Simulation summary

Formula, Space group, Theory, Volume [Å³ per atom], expt.
SnZrO3, P4mm, MACE-MPA-0 (machine-learned potential), 15.2, -
ordered Mg₀.₂Cd₀.₈O, #139, r²SCAN, 12.4, -
BaPb₇Si₄O₁₆, #6, MACE-MPA-0 (machine-learned potential), 16.5, -
Ti₄Ag₃, #139, r2SCAN+rVV10, 16.9, -
AgAu₃Sb, #15, PBEsol, 18.4, -
SrCo₄RhP₂, #71, r²SCAN, 13.8, -
Ti4AuIn3, P4/mmm, PBEsol, 17.9, -
Ni₅Ru₃, #38, PBEsol, 11.5, -
TiNbMo₄Ru₂, #166, PBEsol, 15.0, -
ordered Ir₂Te₂.₂₅S₀.₇₅, #1, r²SCAN, 21.0, -
Ta3Nb5, Im-3m, PBEsol, 17.6, -
ordered Mg₂SeI₁.₅Br₀.₅, #8, rVV10, 28.0, -
ordered ZnGeTe₀.₇₅Se₀.₂₅, #156, LDA, 20.8, -
TiCu3, Pmmn, r2SCAN+D3(BJ), 12.3, -
Ti₂CoGa₃, #194, PET-OMat-S (machine-learned potential), 14.6, -
Nb₂WSeS₅, #8, rVV10, 20.4, -
Cu₂CdSiS₃Se, #8, r²SCAN, 19.9, -
ordered In₀.₅Ga₀.₅Se₀.₂₅Te₀.₇₅, #8, PET-MAD-S 1.6 (machine-learned potential), 26.6, -
vanadium phosphide, #109, PBEsol, 12.9, VP (P63/mmc): volume = 13.62 Å³/atom (diffraction)
PtSnSe, #29, PET-OMat-S (machine-learned potential), 21.4, -
Mn₂Co₃Si, #65, r²SCAN, 11.2, -
ordered Ba₀.₅Sr₀.₅CdHg, #44, r²SCAN, 28.9, -
Cs2KInF4, Cm, PET-MAD-S 1.6+D3(BJ) (machine-learned potential), 24.2, -
ZrTi3N4, I4/mmm, PBEsol, 10.0, -